Simulation summary

V8C7 [P4_332]; r2SCAN; magnetization M: 0.00 μB per atom
Co3Pt [P2/m], (001) slab, slab: large; RPBE; RPBE-calculated oxygen adsorption energy ΔE_O*: 0.95 eV
CaGdTl2 [Amm2], (001) surface; RPBE (remark: on the Gd side of (001), next to Gd and Tl); activation barrier E_a for N2(ads) dissociation calculated with the RPBE functional: 2.05 eV; E_a(N2(g) dissociative adsorption, RPBE): 0.32 eV; RPBE transition-state energy for N2 dissociation: 0.32 eV
SrLaPd2 [Pmmn]; r2SCAN; ΔH_f: -0.74 eV per atom
K2Zn3Se4 [P-4m2]; r2SCAN+rVV10; ΔH_f: -0.95 eV per atom
LaPt2Al [P63/mmc], (10-12) surface; r2SCAN; workfunction: 3.77 eV
K3TlNbO3F3 [P4mm]; DD-r2SCANH with spin-orbit coupling; smallest vertical gap relative to the band gap E_g, both from DD-r2SCANH: 0.87 eV
Hf9C8O2 [R-3m]; PBEsol; ΔH_f: -1.34 eV per atom
Ta [P2/m]; PBEsol; B_0: 206 GPa [measured: Ta (Im-3m): bulk modulus 200 GPa (300 K)]
ZnMnTeO6 [P-31c]; r2SCAN+U; formation energy of a surface O vacancy: 2.27 eV
Fe2VAl [P4/mmm]; r2SCANh; calculated VBM–CBM gap: 0.00 eV
HfSeS [R3m]; vdW-DF-cx; volume per atom: 23.8 Å^3/atom
AgAl27Sn14Te14 [P1], gap: own, wavelength: 1310, thickness: 500; r2SCAN with independent particles and HSEsol's gap, where absorption reaches 1 per μm (remark: by direct transitions alone, 0.11 eV above the indirect gap); photon energy at α = 1 × 10⁴ cm⁻¹: 0.89 eV
lanthanum tantalate (LaTaO4) [Pna2_1]; r2SCAN; volume per atom: 13.7 Å^3/atom [measured: LaTaO4 (Cmc21): volume 13.61 Å³/atom (diffraction)]
LuScN2 [R-3m]; DD-r2SCANH with spin-orbit coupling; calculated VBM–CBM gap: 0.74 eV
ScTi4N4 [C2/c], dilute Cu solute; r2SCAN; dilute heat of solution of Cu: 3.08 eV; heat of solution of copper at its solubility limit: 3.16 eV; Cu solute misfit volume ΔV: 9.7 Å3; heat of solution at saturation minus that from the element: 0.07 eV